Fe2VS4 (space group P-3m1, no. 164) was studied in r²SCAN, where its calculated E_g equals 0.00 eV. Rh5Pt (space group Cmmm) was studied in r²SCAN, where its calculated E_g equals 0.00 eV. LaMg2H7 (space group P41212) was studied in HSE06, where its calculated E_g equals 3.44 eV. SiTe4 (space group C2/m, no. 12) (no spin) was studied in r2SCAN+rVV10, where its calculated E_g equals 0.00 eV. Within r2SCAN+U, NiTiGeO5 (space group P-1, no. 2) is found to have a calculated E_g of 2.61 eV. Within r2SCAN+U, NaCuO2 (space group Cmcm, no. 63) is found to have a calculated E_g of 1.00 eV. Within HSE06, GaO (space group P42/m) is found to have a calculated E_g of 3.50 eV. PtS (space group P42/mmc) was studied in an optimally tuned hybrid with spin-orbit coupling, where its calculated E_g equals 1.40 eV. As measured, PtS (P42/mmc) has a band gap of 0.64 eV (tetragonal, B17, polycrystal, thermal gap, p-type). MgMoN2 (space group P-6m2, no. 187) was studied in r²SCAN, where its calculated E_g equals 0.63 eV. Within r²SCAN, Ba5Pb2Te4 (space group R-3m) (remark: without spin-orbit coupling) is found to have a calculated E_g of 0.00 eV. Ca2SiO4 (space group P-42m, no. 111) was studied in DD-r2SCANH, where its calculated E_g equals 7.21 eV. Within HSE06+D3, FeV2O4 (space group Fd-3m) is found to have a calculated E_g of 2.10 eV. KCN (space group R3m, no. 160) was studied in an optimally tuned hybrid, where its calculated E_g equals 9.50 eV. LaTaTcO6 (space group C2/m, no. 12) was studied in HSE06, where its calculated E_g equals 2.88 eV. CoMn2O5(OH) (space group Pmn21) was studied in r²SCAN, where its calculated E_g equals 1.01 eV. Within HSE06, Cs7(CN)Cl6 (space group P1) is found to have a calculated E_g of 6.51 eV. Ba5TeS4 (space group R-3m, no. 166) was studied in r2SCAN+rVV10, where its calculated E_g equals 1.51 eV. CaIn2TiO6 (space group R3, no. 146) was studied in r²SCAN, where its calculated E_g equals 3.45 eV. Within HSE06, ZnTiN2 (space group Pmc2_1, no. 26) is found to have a calculated E_g of 3.45 eV. Within HSE06, Pr2PdGeRu2O12 (space group P312) (remark: 4f levels left out) is found to have a calculated E_g of 2.35 eV. Within G0W0 with spin-orbit coupling, ReSeS (space group P-1, no. 2) is found to have a calculated E_g of 1.58 eV. As measured, ReSeS (alloy, P-1) has an optical gap of 1.39 eV (exciton peak in optical absorption). Within r2SCAN+U, alpha-MnMoO4-type CrVO4 is found to have a calculated E_g of 2.41 eV. Experiment gives CrVO4 (phase II) a band gap of 2.6 eV. Fe2Co3Sn (space group C2/m, no. 12) was studied in r²SCAN, where its calculated E_g equals 0.00 eV. Cr2Ru2O11 (space group R-3m, no. 166) was studied in r2SCAN+U+rVV10, where its calculated E_g equals 0.71 eV.